{"formula": "Cd₂SrCs₂S₄", "sg": "C2/m", "case": "on the lattice of Cs2SrZn2S4", "xc": "HSE06", "calculated band-gap energy [eV]": 3.06}
{"formula": "Ge₃P₄", "sg": "P4̄3m", "xc": "HSE06", "calculated band-gap energy [eV]": 0.81}
{"formula": "ZnLiNaTe₂", "sg": "P3m1", "xc": "PBEsol", "calculated band-gap energy [eV]": 0.88}
{"formula": "ordered In₀.₃₇₅Ga₀.₆₂₅N", "sg": "P3m1", "xc": "HSE06", "calculated band-gap energy [eV]": 1.44}
{"formula": "fcc Pt", "case": "+1% uniaxial strain along [001]", "xc": "LDA", "calculated band-gap energy [eV]": 0.00, "lab value": "unstrained Pt (Fm-3m): band gap = 0 eV (a metal, no gap)"}
{"formula": "Zn₂HgBeMg₂Te₃S₃", "sg": "P1", "xc": "HSE06", "calculated band-gap energy [eV]": 2.11}
{"formula": "CaF₂", "sg": "Fm3̄m", "case": "-1% uniaxial strain along [110]", "xc": "HSE06", "calculated band-gap energy [eV]": 9.47, "lab value": "unstrained CaF2 (Fm-3m): band gap = 11.92 eV"}
{"formula": "InB₃P₂As₂", "sg": "P3m1", "xc": "r2SCAN", "calculated band-gap energy [eV]": 0.00}